Calculated properties

When GaAl$_2$As$_3$ (P3m1) (on the lattice of GaAl2P3) is calculated with GGA-PBEsol, the bulk modulus is 115 GPa.
When Hf$_3$Zr$_4$N$_7$ (Immm) is calculated with PET-MAD-S 1.6 (machine-learned potential), the bulk modulus is 214 GPa.
We ran PET-MAD-S 1.6 (machine-learned potential) on WMoC (R3m) and found that its bulk modulus is 298 GPa.
When Pt$_2$PdSi (P2$_1$/m) is calculated with PET-OMat-S (machine-learned potential), the bulk modulus is 149 GPa.
Measurements on unstrained CoAl (Pm-3m) find a bulk modulus of 162 GPa. When CoAl (Pm-3m) (on the lattice of RhAl) is calculated with GGA-PBE, the bulk modulus is 84 GPa.
When RuRhCo (Imm2) is calculated with PET-OMat-S (machine-learned potential), the bulk modulus is 208 GPa.
When InNaO (P4/mmm) is calculated with MACE-MPA-0 (machine-learned potential), the bulk modulus is 61 GPa.
We ran GGA-PBE on ordered Sc$_{0.25}$In$_{0.75}$N (Pm-3m) and found that its bulk modulus is 168 GPa.
When BeSc3PS4 (P-43m) is calculated with PET-OMat-S (machine-learned potential), the bulk modulus is 76 GPa.
We ran PET-OMat-S (machine-learned potential) on GaAlSbBi (P3m1) and found that its bulk modulus is 40 GPa.
We ran PET-OMAD-S (machine-learned potential) on In$_2$Ga$_2$AlSb$_5$ (C222$_1$) and found that its bulk modulus is 44 GPa.
Experiment gives GaAs (F-43m) a bulk modulus of 75 GPa (cubic). When gallium monoarsenide (GaAs) is calculated with PBE+D3(BJ), the bulk modulus is 68 GPa.
Experiment gives ZnSe (F-43m) a bulk modulus of 62.4 GPa. When zinc monoselenide (ZnSe) (P6$_2$22) is calculated with PET-OMAD-S+D3(BJ) (machine-learned potential), the bulk modulus is 77 GPa.
We ran SevenNet-l3i5 (machine-learned potential) on MnHfO3 (R-3) and found that its bulk modulus is 144 GPa.
We ran MACE-MPA-0 (machine-learned potential) on ScCo$_4$Si (P-6m2) and found that its bulk modulus is 161 GPa.
We ran LDA on ordered Sn$_{0.25}$Ge$_{0.75}$Se (Pm) and found that its bulk modulus is 39 GPa.
Experiment gives Sb2S3 (Pnma) a bulk modulus of 27.2 GPa (300 K, synchrotron powder XRD). We ran PBE+D3(BJ) on diantimony trisulfide (Sb$_2$S$_3$) (R-3m) and found that its bulk modulus is 38 GPa.
When Ti$_4$MoC$_5$ (R-3m) is calculated with GFN1-xTB (tight binding), the bulk modulus is 235 GPa.
When In$_2$GaP$_2$As (P3m1) is calculated with BLYP, the bulk modulus is 47 GPa.
We ran GGA-PBE on ordered Sn$_{0.125}$Ge$_{0.125}$Si$_{0.75}$ (R3m) and found that its bulk modulus is 75 GPa.
We ran MACE-MPA-0 (machine-learned potential) on YSc$_2$Ga$_2$N$_5$ (R-3m) and found that its bulk modulus is 182 GPa.
When ordered GaP$_{0.5}$As$_{0.5}$ (P-4m2) (on the lattice of In2PAs) is calculated with LDA, the bulk modulus is 27 GPa.
We ran EAM (force field) on Co$_2$Ni$_2$Ag (R-3m) and found that its bulk modulus is 144 GPa.
We ran SevenNet-l3i5 (machine-learned potential) on MgZnSi$_2$O$_6$ (R3) and found that its bulk modulus is 186 GPa.